According to PET-OMat-S (machine-learned potential), In2Al3As3P2 (R3m) (remark: without LO-TO splitting) has a top zone-centre optical mode of 436 cm-1. According to PBEsol+D3, InGa3Al2N6 (Cm) (remark: doubtful: it includes the strain energy of another functional's geometry) has a formation energy per atom of -0.95 eV per atom. At the r²SCAN level, RhPdZnAl (P4mm) shows a DOS within ~0.2 eV of EF of 0.291 states/eV per atom and a mean magnitude of the group velocity on the Fermi surface of 6.249 10⁵ m/s. In the lab, Mg0.5Zn0.5Ga2O4 (alloy, spinel, Fd-3m) shows a thermal conductivity of 10.34 W/(m K) (single crystal, 298 K) and a refractive index of 2.013 (single crystal, at 300 nm, ellipsometry). At the GGA-PBEsol level, ordered Mg0.5Zn0.5Ga2O4 (F-43m) shows a relative permittivity εr (electronic contribution, averaged over directions) of 3.936, an isotropic average of the lattice thermal conductivity tensor at 300 K of 20.72 W/mK, an average lattice thermal conductivity of the isotopically pure crystal at 300 K of 20.99 W/mK, a static refractive index n(0) averaged over directions of 1.984 and a birefringence (ne − no) of 0.000. As measured, unstrained RuB2 (orthorhombic layered, puckered boron honeycomb, Pmmn) has a band gap of 0 eV (metallic, no gap). According to HSE, ReB2-type ruthenium diboride (+2% strain along [0001], no Poisson relaxation) has a calculated E_gap of 0.00 eV. At the GAM level, bulk Janus 3R-MoSSe ((0001)-plane biaxial strain: -0.75%) shows a calculated minimum direct band gap of 1.636 eV. At the GGA-PBEsol level, Zn2Al2O5 (Ima2) shows a V/N of 9.8 Å^3/atom. At the DD-RSH-CAM level, YTeH (P63/mmc) shows a calculated minimum direct band gap of 2.324 eV. At the PET-OMAD-S (machine-learned potential) level, Zn3S2Se (Pmn2_1) shows a V/N of 20.2 Å^3/atom. At the GGA-PBEsol level, GaAl3BP5 (R3m) shows a V/N of 18.6 Å^3/atom. According to r²SCAN+rVV10, PtInSi (F-43m) has a formation energy per atom of -0.37 eV per atom. At the MS1 level, ordered HgSn0.5Ge0.5As2 (I-42m) shows a V/N of 26.9 Å^3/atom. According to GGA-PBEsol, Ca2LiO2Br (R-3m) has a calculated E_gap of 3.28 eV. According to MACE-MPA-0 (machine-learned potential), Sr2IrRhN2 (Pmmm) (remark: without LO-TO splitting) has a top zone-centre optical mode of 532 cm-1. In experiments on unstrained PtS (P42/mmc), the volume is 18.36 Å³/atom (diffraction). At the HSE level, PtS (platinum(II) sulfide) (P4_2/mmc) (ε_[100] = -1%, uniaxial) shows a V/N of 18.5 Å^3/atom. According to r²SCAN, Ta3Ti3N4 (P4mm) has a mass per unit volume of 10.49 g/cm3, a nearest-neighbor distance averaged over all atoms of 2.108 Å, an a-axis lattice constant of 3.046 Å, a lattice constant c of 12.67 Å and a mean first-shell distance at the Ti site of 2.142 Å. According to r²SCAN, RbK4CuO2Te (P4/mmm) (in the RbK4CuO2Se lattice) has a static relative permittivity of 6.5. According to HSE, Sc3CoIn2 (P4/mmm) (-2.4% biaxial strain in the (110) plane) has a magnetic moment of 0.11 μB per atom. According to PET-OMat-S (machine-learned potential), VPt3Zn2 (P4/mmm) has a lowest Γ-point phonon frequency excluding acoustic modes (imaginary reported as negative) of 52.56 cm-1. At the SevenNet-0 (machine-learned potential) level, K5H4F (R-3m) (+3.6% shear, axes [0001] and [11-20]) shows an energy relative to the unstrained structure of 1.006 meV/atom and a shearing stress of 0.398 GPa. At the RPA@r²SCAN level, ScZrRuCu (P4mm) shows a formation energy per atom of -0.43 eV per atom. At the GGA-PBEsol level, CaMnSiCO6 (R3) shows a formation energy per atom of -2.09 eV per atom. According to GGA-PBEsol, ordered Hf0.5Zr1.5Cu (P4mm) (remark: without LO-TO splitting) has a top zone-centre optical mode of 212 cm-1. At the MACE-MPA-0 (machine-learned potential) level, VCo2 (Immm) shows a V/N of 11.2 Å^3/atom.